Simulation summary

| formula | space group | functional | result | measured |
|---|---|---|---|---|
| Li3NiIn2O6 | C2/m | r2SCAN+U | Vzz at the Ni nucleus 8.30 ×10²¹ V/m²; η of the EFG at Ni 0.03; absolute value of the nuclear quadrupole coupling constant of nickel 32.5 MHz; highest-frequency Ni NQR line 16.3 MHz; Vzz at the In nucleus -5.58 ×10²¹ V/m²; η of the EFG at In 0.96 | - |
| LiTlDyCl5 | C2/c | r2SCAN+rVV10 shifted to the HSE06 gap | 589 nm refractive index for polarization 13° off the c-axis 1.78; real part of the refractive index for E ∥ b at 589 nm 1.84; index of refraction at 33° to the a-axis for a wavelength of 589 nm 1.85 | - |
| Rb6PuO6 | R-3 | r²SCAN | magnetic moment 0.15 Bohr magnetons per atom | - |
| Tm2YbSe4 | Pnma | r2SCAN+rVV10 | electron occupation of the 5d subshell per thulium atom 1.8; electron occupation of the 5d subshell per ytterbium atom 1.6; electron occupation of the 4f subshell per ytterbium atom 13.6; centre of gravity of the occupied Yb 4f states with respect to the Fermi energy -0.09 eV; electron occupation of the 4p subshell per selenium atom 4.7; centre of gravity of the occupied Se 4p states with respect to the Fermi energy -3.86 eV | - |
| diamond cubic Si | Fd-3m | r²SCAN | elastic stiffness C11 168 GPa; elastic stiffness C12 61.5 GPa; elastic stiffness C44 81.3 GPa | C11 = 166 GPa (diamond, ultrasonic wave propagation), C12 = 65.23 GPa (diamond cubic, single crystal), C44 = 79.59 GPa (diamond cubic, single crystal) |
| Hf2Ir2BiSb | Pm | r²SCAN | ⟨V_Bader⟩(Hf) 14.6 Å^3; ⟨V_Bader⟩(Ir) 25.3 Å^3; ⟨V_Bader⟩(Bi) 25.1 Å^3; ⟨V_Bader⟩(Sb) 23.5 Å^3 | - |
| Ca2Ni2GaC | Immm | r²SCAN | Ca 3d projected DOS at the Fermi level (states/eV per Ca atom) 0.19; Ni 3d projected DOS at the Fermi level (states/eV per Ni atom) 0.49; Ga 4s projected DOS at the Fermi level (states/eV per Ga atom) 0.019; Ga 4p projected DOS at the Fermi level (states/eV per Ga atom) 0.38; C 2p projected DOS at the Fermi level (states/eV per C atom) 0.45 | - |
| Mg2CrNb2O8 | C2/c | HSE06 | calculated direct band gap 1.79 eV | - |
| PaBr11 | P-1 | r2SCAN+rVV10 | elastic stiffness C11 17.3 GPa; elastic stiffness C12 10.0 GPa; elastic stiffness C13 10.6 GPa; elastic stiffness C22 15.9 GPa; elastic stiffness C23 7.0 GPa; elastic stiffness C33 18.5 GPa | - |
| Sc7Sn3N2 | I4/mmm | r²SCAN | shear modulus 55.9 GPa; tensile modulus 141 GPa; Poisson's ratio σ 0.26; crystal density 5.02 g/cm^3; hydrostatic bulk modulus 97.3 GPa; universal anisotropy factor AU 0.69 | - |
| MgIn4 | C2 | r²SCAN | dNN(In–In) 3.02 Å; shortest Mg–In bond length 3.02 Å | - |
| Hf3CrAl3Ge2 | P-62m | r²SCAN | shortest Cr–Al bond length 2.55 Å; shortest Al–Ge bond length 2.59 Å; shortest Hf–Cr bond length 2.77 Å | - |
| K2Fe(CO3)(PO4) | P21/m | r2SCAN+U | electron occupation of the 3p subshell per phosphorus atom 1.1; phosphorus 3p band centre (filled states only, valence band top at zero) -5.31 eV; electron occupation of the 2p subshell per oxygen atom 5.0; oxygen 2p band centre (filled states only, valence band top at zero) -3.08 eV | - |
| RaSi4O9 | P-6c2 | r²SCAN | density-of-states mass of conduction electrons 0.50 m_0; CB effective density of states at 300 K 8.8e+18 cm⁻³; spacing of the two lowest CBs 1.16 eV; hole effective mass mp* 2.6 m_0; hole DOS effective mass 7.0 m_0; effective valence band density of states (300 K) 4.6e+20 cm⁻³ | - |
| BaAuSn2 | Cmcm | r²SCAN | Vzz at the Ba nucleus 6.27 ×10²¹ V/m²; η of the EFG at Ba 0.48; absolute value of the nuclear quadrupole coupling constant of barium 35.8 MHz; highest-frequency Ba NQR line 18.6 MHz; Vzz at the Sn nucleus 7.92 ×10²¹ V/m²; η of the EFG at Sn 0.09 | - |
| Y2BiIrO8 | Cmmm | r²SCAN | mean atoms-in-molecules (AIM) charge on Y 2.27 e; mean atoms-in-molecules (AIM) charge on Bi 2.47 e; mean atoms-in-molecules (AIM) charge on Ir 2.18 e; mean atoms-in-molecules (AIM) charge on O -1.15 e | - |